K3GeTe3 (C2/c): theory against experiment

### Volume
| source | value | notes |
|---|---|---|
| r2SCAN+rVV10 | 36.7 Å³/atom | calculated |
| lab | 37.66 Å³/atom | diffraction |